LDA run on In2Al2NAs3 in Pm, -1.2% uniaxial strain along [100] finished: V/N = 20.6 Å³/atom
AM05 run on Cr2SbTe in P-6m2, biaxially strained by +1.2% in the (0001) plane finished: V/N = 20.1 Å³/atom
PBEsol run on V3AlC2 in P6_3/mmc finished: V/N = 10.7 Å³/atom
LDA run on ordered Mg0.25Hg0.75S0.5Se0.5 in Cm finished: V/N = 25.8 Å³/atom
PBEsol run on tetragonal PbTiO3 in P4mm (remark: doubtful: it relaxed to a cell whose proportions differ from the given one's by over 8%) finished: V/N = 12.7 Å³/atom [experiment: volume = 12.67 Å³/atom (158 K, diffraction)]
PET-MAD-S 1.6 (machine-learned potential) run on Al3PAs2 in P3m1, +1.5% biaxial strain in the (11-20) plane finished: V/N = 22.6 Å³/atom
PBE run on ordered Mg0.5Hg0.5Se0.5Te0.5 in R3m, uniaxially strained by -4.5% along [1-100] finished: V/N = 31.4 Å³/atom
PBEsol run on Lu2InGaSe6 in P-6m2, at 1.5 GPa finished: V/N = 25.8 Å³/atom
RPBE run on Fe3GaN in Pm-3m (remark: doubtful: a missing or small moment may come from starting with too little spin, or none) finished: V/N = 10.7 Å³/atom
GFN1-xTB (tight binding) run on ordered Ga0.75Al0.25P0.75As0.25 in R3m finished: V/N = 22.4 Å³/atom
Stillinger-Weber (force field) run on Cd4Zn3Te7 in Imm2 finished: V/N = 31.5 Å³/atom
PET-MAD-S 1.6 (machine-learned potential) run on simple cubic antimony finished: V/N = 29.3 Å³/atom [experiment: volume = 31.55 Å³/atom (diffraction)]